Formula	Symmetry	Case	Method	Remark	Result	measured
platinum nickel antimonide PtNi$_{12}$Sb$_{3}$	P4/mmm	-	LDA	-	density of states within about 0.4 eV of the Fermi energy 1.169 states/eV per atom	-
SnGe2	I-4m2	(100) surface, 4.2 Å film, hydrogen-capped	HSE06	-	calculated band gap E$_{g}$ 1.74 eV	-
intermetallic Cu$_{3}$Sn	Pm$\bar{3}$m	(3 1 1) face, 10.3-Å-thick slab	HSE06	-	calculated band gap E$_{g}$ 0.00 eV	bulk Cu3Sn (Cmcm): band gap 0 eV (metallic, no gap)
cesium potassium silver antimonide Cs$_{3}$KAg$_{2}$Sb$_{2}$	Pm	-	optB86b-vdW	-	volume per atom 39.0 Å³/atom	-
NaKPH	P3m1	(11$\bar{2}$0) face, 9.9-Å-thick slab	TM	-	ionization potential 3.07 eV	-
cobalt palladium silicide CoPdSi	P4/nmm	Ge$_{\mathrm{Si}}$, 1 in every 8 substituted	r2SCAN+rVV10	-	substitution energy E$_{sub}$ 0.77 eV	-
h-BN	P63/mmc	Zn substituting for B, 1 in 24	PBEsol0	-	calculated largest E$_{g}$ near the Fermi energy 3.854 eV; calculated ε(lowest unoccupied) − ε(highest occupied) 0.000 eV; M$_{tot}$ per cell 1 Bohr magnetons; highest spin magnetic moment among all atomic sites 0.197 Bohr magnetons	undoped BN (hexagonal, P63/mmc): band gap 5.9 eV
potassium sodium zinc oxide KNaZnO$_{2}$	C2/c	(1 1 0) face, 9.7-Å-thick slab	r2SCAN+D4	-	calculated minimum direct energy gap 2.048 eV	-
GaIn$_{5}$P$_{3}$Sb$_{3}$	P3m1	Se$_{\mathrm{Sb}}$ (site 1 of 3), 1 in every 9 substituted	PBEsol	doubtful	substitution energy E$_{sub}$ -0.71 eV	-
intermetallic FePt$_{2}$Ni$_{8}$	C2/m	(1 0 0) face, 18.5-Å-thick slab	PBEsol	-	density of states within about 0.2 eV of the Fermi energy 1.168 states/eV per atom; spin polarization P close to the Fermi level -62.96 %; highest spin magnetic moment among all atomic sites 2.858 Bohr magnetons	-
intermetallic PtAu$_{8}$Ag$_{6}$	R$\bar{3}$	(10$\bar{1}$1) face, 11.7-Å-thick slab	PBEsol	-	surface energy γ 1.09 J m⁻²	-
alpha-Sn	Fd-3m	Te substituting for Sn, 1 in 32	r2SCAN+rVV10	-	substitution energy E$_{sub}$ 1.10 eV	-